Simulation summary

Compound	Space group	Case	Functional	Remark	Result	measured
cubic YB6	Pm-3m, #221	neutral missing boron atom, 28-atom cell	GGA-PBE	-	density of states within about 0.4 eV of the Fermi level 0.154 states/eV per atom	-
cubic Zr3N4	I-43d, #220	-	r²SCAN	-	shear modulus (Hill average) 24.17 GPa; Young's modulus (Hill average) 68.17 GPa; elastic constant C11 138.3 GPa; elastic constant C12 120.7 GPa; elastic constant C44 46.18 GPa; Poisson's ratio (Hill average) 0.410	Zr3N4 (Pnma): Young's modulus = 171.5 GPa (film, mean of five paired hardness and modulus readings)
HfZrO4	I41/a	Cu substituting for Hf, 1 in 4	GGA-PBEsol	-	calculated widest gap near the Fermi level 3.164 eV; calculated gap between filled and empty levels 0.333 eV	-
rhombohedral InF3	R-3c, #167	(11-20)-oriented surface, 8.1 Å film	r2SCAN+D4	-	ionization energy 10.04 eV	-
rhombohedral Mg3SeO6	R-3, #148	-	GGA-PBEsol	-	volume 10.3 Å³/atom	-
monoclinic ScInAl2N4	Pm, #6	-	HSE03	-	calculated band gap 3.19 eV	-
tetragonal NdRh2Si2	I4/mmm, #139	(100)-oriented surface, 6.0 Å film	CHGNet 0.3.0 (machine-learned potential)	-	surface energy 1.01 J/m2	-
CrP	P63/mmc	(11-20) surface, 4.5 Å film	LDA	doubtful	density of states within about 0.2 eV of the Fermi level 1.179 states/eV per atom	-
LiC6	Cmmm	O substituting for C, 1 in 24	GGA-PBE	-	substitution energy 1.95 eV	-
cubic SnC7	P-43m, #215	aluminum-on-tin substitution, 1 in 4	PET-OMat-S (machine-learned potential)	-	substitution energy -3.98 eV	-
Ca3NP	Pnma	-	GGA-PBE	-	volume 21.2 Å³/atom	Ca3NP (Pm-3m): volume = 21.16 Å³/atom (diffraction)
orthorhombic MgSiN2	Pna21, #33	(100)-oriented surface, 5.3 Å film	PW91	-	electron affinity 2.58 eV	-